Formula, Symmetry, Case, Theory, Remark, Result, expt.
Mo2S2Se4Sn, P3m1, -, rVV10, -, cell volume per atom 22.5 Å³ per atom, -
Hf3Co3GeSi2, P-6, -, LAK, doubtful: it includes the strain energy of another functional's geometry, formation enthalpy -0.54 eV per atom, -
Fe-Co-Ni compound FeCoNi3, R3m, -, MEAM (force field), -, cell volume per atom 11.2 Å³ per atom, -
IrNi, Pm-3m, -, hybrid DFT (HSE06), without LO-TO splitting, highest-frequency Γ mode without LO–TO splitting 261 cm^-1, -
TaPtS3Se, P3m1, -, LDA (VWN), -, "near-Fermi-level density of states (DOS, window half-width ≈ 0.2 eV) 0.361 states/eV per atom", -
BaPtNiAl5, Imm2, -, DFT (r2SCAN), -, formation enthalpy -0.68 eV per atom, -
strontium gallium niobium oxide (Sr2GaNbO6), I4/m, -, DFT (PBEsol), doubtful, electron band mass 1.44 mₑ, -
2H-Te2W, -, under an applied pressure of 2 GPa, HSE06+BSE, -, median ħω of optical transitions 3.303 eV, -
hafnium iron silicide (Hf2FeSi), Pmmn, -, TM, doubtful: it includes the strain energy of another functional's geometry, total energy with respect to the Cmcm structure 48.18 meV atom⁻¹, -
ordered W0.5Mo0.5S1.5Se0.5, -, "atomically thin sheet, uniaxial strain of -2% in the sheet plane, transverse to the shortest primitive vector", GW (G₀W₀@r2SCAN), -, calculated smallest direct gap 2.682 eV, -
ClFN4Sr4, C2, -, SevenNet-l3i5 (machine-learned potential), -, formation enthalpy -1.36 eV per atom, -
scandium aluminum gallium nitride (Sc5AlGaN7), R3m, -1.5% equibiaxial strain in (0001), DFT (PBEsol), -, cell volume per atom 10.3 Å³ per atom, -
Sn3P4, P-43m, -, DD-RSH-CAM, -, calculated E_g 1.40 eV, -
La-Ir-Rh-Au compound La4IrRh3Au2, Cm, "ε_[100] = +2.25%, uniaxial", r2SCAN+SOC, -, "near-Fermi-level density of states (DOS, window half-width ≈ 0.2 eV) 0.607 states/eV per atom", -
strontium magnesium tantalum oxide (SrMg2Ta2O8), R3m, -, r2SCAN-L, doubtful, harmonic mean of the directional hole effective masses 3.191 mₑ, -
C28H10F8Te4, P21/c, -, rVV10, -, electron band mass 2.82 mₑ, -
niobium selenide (NbSe2), P63/mmc, -3% equibiaxial strain in (0001), r2SCAN+D3(BJ), -, cell volume per atom 20.7 Å³ per atom, unstrained NbSe2 (P-6m2): volume = 21.56 Å³/atom (diffraction)
lithium yttrium oxide (LiYO2), P4/nmm, in the unit cell of LiBiO2, DFT-LDA, -, calculated E_g 1.64 eV, -
La2STe2, R-3m, -, optB88-vdW, -, calculated E_g 1.09 eV, -
Co-Ni compound CoNi, Pmma, under an applied pressure of 20 GPa, DFT (PBEsol), -, net spin moment 1.15 Bohr magnetons per atom, "Co0.5Ni0.5 (alloy, Fm-3m) at ambient pressure: saturation moment per atom = 1.14 μB"
F6SbTl, R-3, -, DFT (PBEsol), -, Θ_D (elastic) 156.4 K, -
Zr-Cu-Ga compound Zr2CuGa3, R-3m, -, PET-OMat-S (machine-learned potential), -, incompressibility 116 GPa, -
MnCr2SnO6, R3, -, SevenNet-0 (machine-learned potential), -, lowest optical-branch frequency at the BZ center (negative for an imaginary mode) 139.0 cm^-1, -
magnesium silver aluminum telluride (Mg2AgAlTe4), I-42m, -1.5% equibiaxial strain in (100), hybrid DFT (HSE06), -, calculated smallest direct gap 2.649 eV; harmonic mean of the directional hole effective masses 0.473 mₑ; strain energy 1.778 meV atom⁻¹; mean in-plane stress σ_∥ (positive = tensile) -0.691 GPa, -
InBiS2, C2/m, -, SevenNet-0 (machine-learned potential), -, cell volume per atom 27.3 Å³ per atom, -
yttrium tantalum germanide (YTaGe), I4/mmm, -, DFT (PBEsol), -, "near-Fermi-level density of states (DOS, window half-width ≈ 0.2 eV) 1.027 states/eV per atom", -
AgCuF2Pb2S2, P-4m2, -, DFT (PBEsol), -, electron band mass 0.80 mₑ, -
TaPt2Al5, I4/mmm, on the lattice of TaNi2Al5, DFT (r2SCAN), -, incompressibility 243 GPa, -
scandium copper indium oxide (Sc2CuInO5), P3m1, under an applied pressure of 9 GPa, MACE-MPA-0 (machine-learned potential), -, cell volume per atom 11.5 Å³ per atom, -
S4Te2Ti2V, P3m1, -, optPBE-vdW, -, "near-Fermi-level density of states (DOS, window half-width ≈ 0.2 eV) 0.714 states/eV per atom; spin polarization around the Fermi energy 7.08 %; highest spin moment of any atom 0.813 Bohr magnetons", -
Mo2S4Se2W, P3m1, -, r2SCAN+D3(BJ), -, cell volume per atom 19.3 Å³ per atom, -
Pt-Al compound Pt3Al, I4/mmm, -, DFT (r2SCAN), -, R at 589 nm 61.81 %; refractive index at 589 nm 3.484; extinction coefficient k at 589 nm 4.048; refractive index at 193 nm 1.843; extinction coefficient k at 193 nm 1.438, -